DFT results

Measurements on LaH2 (Fm-3m) find a volume of 15.00 Å³/atom (diffraction). According to r2SCAN meta-GGA, LaH2 (P-62m) has an average volume per atom of 14.0 Å³/atom.
At the optB86b-vdW level, GaSnBr3 (R-3) shows an average volume per atom of 34.7 Å³/atom.